First-principles data

[r2SCAN+D3(BJ)] C5Bi4 (R3c): heat of formation = 1.49 eV atom⁻¹
[SevenNet-l3i5 (machine-learned potential)] Zn2Y6Ga3Si (I4mm, No. 107), on the lattice of Mg2Y6Ga3Si (remark: without LO-TO splitting): ω_max(Γ) = 177 cm^-1
[HISS] AgInSn2 (P4/mmm, No. 123): θD^el = 127.0 K
[PBEsol] double perovskite strontium aluminum tantalate (Fm-3m, No. 225), at 8 GPa (remark: without LO-TO splitting): ω_max(Γ) = 907 cm^-1
[vdW-DF-C09] Sc2Te2S (R-3m): minimum optical phonon frequency ω_min at the Γ point (imaginary modes negative) = 70.25 cm^-1
[PBEsol] ordered La2Se2.5S0.5 (P-1, No. 2): S-wave velocity of the polycrystalline material = 1.895 km/s, θD^el = 197.4 K
[r2SCAN+D4] Na4HClBr2 (P2/m): heat of formation = -1.53 eV atom⁻¹
[HISS] Sc2CF2 (R-3m, No. 166): calculated bandgap energy = 2.26 eV
[GFN1-xTB (tight binding)] PbGe9Si2 (P3m1, No. 156): electronic DOS in a window of about ±0.4 eV centered on the Fermi energy = 0.159 states/eV per atom
[r2SCAN+rVV10] GaAl3N3As (P3m1, No. 156), on the lattice of GaAl3N3Sb: mean distance to the closest neighbouring atom = 1.985 Å, mean distance between the arsenic site and the 7 closest atoms = 3.018 Å
[r2SCAN] CsYSe2 (R3m): V/N = 32.7 Å³/atom
[HSE06] CaLu2Ru (P4/mmm), on the lattice of CaY2Ru: electronic DOS in a window of about ±0.2 eV centered on the Fermi energy = 0.434 states/eV per atom
[HSE06] MoPt2 (Immm, No. 71), -1.6% biaxial strain in the (100) plane: V/N = 14.6 Å³/atom [expt.: unstrained MoPt2 (Immm): volume = 14.77 Å³/atom (diffraction)]
[PET-MAD-S 1.6 (machine-learned potential)] Pt2CuAl (P4mm) (remark: doubtful: the cell is unstable against strain in DFT): elastic stiffness constant C11 = 105.7 GPa, elastic stiffness constant C12 = 173.8 GPa, elastic stiffness constant C13 = 152.0 GPa, elastic stiffness constant C33 = 253.2 GPa, elastic stiffness constant C44 = 59.96 GPa
[r2SCAN] HfPdGe (Pnma), on the lattice of HfPdSi: calculated bandgap energy = 0.00 eV
[HSE06] Pd5Ge (C2/m, No. 12), on the lattice of Cu5Ge: calculated bandgap energy = 0.00 eV
[HSE06] silicon monoarsenide (SiAs) (I4mm, No. 107): V/N = 18.2 Å³/atom
[PBEsol] MnFeF6 (R-3, No. 148) (remark: not the ground state; without LO-TO splitting): ω_max(Γ) = 525 cm^-1
[PBEsol] MnFe3Al2 (Cmmm, No. 65): magnetization M = 0.26 μ_B/atom
[PBEsol+D3(BJ)] InGaSSe (Pm, No. 6): CBM effective mass = 0.14 m0
[MACE-MPA-0 (machine-learned potential)] Be2Mg2STe3 (P-4m2): V/N = 25.6 Å³/atom
[HSE06] CdAl2GeSbAs3 (Cm, No. 8): heat of formation = -0.31 eV atom⁻¹
[PBEsol] Be2TeO (P-4m2, No. 115): V/N = 13.3 Å³/atom
[r2SCAN+D3(BJ)] 1T-tin(IV) selenide: minimum optical phonon frequency ω_min at the Γ point (imaginary modes negative) = 122.7 cm^-1, in-plane (⊥ c) lattice thermal conductivity at room temperature = 9.762 W/m-K [expt.: thermal conductivity = 6.9 W/(m K) (single crystal, in the basal plane, 300 K, laser flash)]